At the r2SCANh level, zincblende zinc sulfide (F4̄3m) shows a lattice constant a of 5.391 Å. In experiments on it, a = 5.41 Å (cubic, 300 K).

According to revPBE, clinopyroxene LiCrGe₂O₆ (P2₁/c) has a net magnetic moment of 0.30 μB/atom.

According to revPBE+D3, matlockite-type barium fluorochloride (P4/nmm) has an isotropic shear modulus of 18.7 GPa, an isotropic Young's modulus of 48.6 GPa, an isotropic Poisson's ratio of 0.303, an elastic constant C11 of 66.7 GPa, an elastic constant C12 of 23.1 GPa and an elastic constant C13 of 31.9 GPa. In experiments on it, the C11 is 71.9 GPa (sound velocities), the C12 is 28.2 GPa (sound velocities) and the C13 is 31.9 GPa (sound velocities).

At the B3LYP level, CuFeSe₂ (copper iron selenide) (P4̄2m) shows a computed band gap of 1.81 eV.

At the PBE+D3 level, PbO-type iron telluride shows a lattice constant a of 3.603 Å and a lattice constant c of 6.296 Å. In experiments on FeTe (P4/nmm), a = 3.81, c = 6.276 Å (powder X-ray diffraction).

According to DFT-LDA, Sr2CdGe2OS6 (P-421m) has a formation energy of -1.30 eV/atom.

According to revPBE, D019 YAl3 (P63/mmc) has a formation energy of -0.43 eV/atom. In experiments on it, the formation enthalpy is -185.6 kJ/mol (Calvet calorimetry).

According to DFT (r2SCAN), K₂Mn(SO₄)₂·2H₂O (P1̄) has a spin moment of Mn of 4.25 μB.

According to r2SCAN+rVV10, trigonal selenium (P3₂21) has a volume of 26.8 Å³/atom. Measurements on Se (P3221) find a volume of 27.10 Å³/atom (diffraction).

According to hybrid DFT (HSE06), ThOTe (thorium oxytelluride) (P4/nmm) (remark: it relaxed far from the starting structure) has a formation energy of -2.81 eV/atom.

According to revPBE, rhombohedral bismuth selenide (remark: it relaxed far from the starting structure) has a formation energy of -0.37 eV/atom. Experimentally, it has a formation enthalpy of -33.5 kcal/mol (298 K, high-temperature calorimetry).

According to rev-vdW-DF2, sapphire (alumina) has an isotropic shear modulus of 153 GPa, an isotropic Young's modulus of 378 GPa, an isotropic Poisson's ratio of 0.236, an elastic constant C11 of 464 GPa, an elastic constant C12 of 152 GPa and an elastic constant C13 of 113 GPa. Measurements on it find a shear modulus of 162 GPa (corundum), a Young's modulus of 386 GPa (α (corundum), ceramic, 99.9% pure), a Poisson's ratio of 0.22 (α), a C11 of 490.2 GPa (corundum, single crystal, 298 K), a C12 of 160 GPa (sapphire, 293 K) and a C13 of 116 GPa (trigonal (rhombohedral), single crystal).

At the rev-vdW-DF2 level, Os₂Si₃ (osmium sesquisilicide) (Pbcn) shows a lattice constant a of 11.214 Å, a lattice constant b of 9.007 Å and a lattice constant c of 5.614 Å. Experimentally, it has a = 11.094, b = 8.927, c = 5.551 Å (diffraction, on the paper's own axes).

At the revPBE+D3 level, AlN (aluminum nitride) shows a computed band gap of 4.30 eV. In experiments on AlN (P63mc), the band gap is 6.2 eV (2H, 300 K).

At the SCAN level, orthorhombic germanium monosulfide (Pnma) shows a formation energy of -0.26 eV/atom. Experimentally, GeS (Pnma) has a formation enthalpy of -69 kJ/mol (orthorhombic).

At the BEEF-vdW level, tetragonal europium orthovanadate (I4₁/amd) shows a formation energy of -2.71 eV/atom.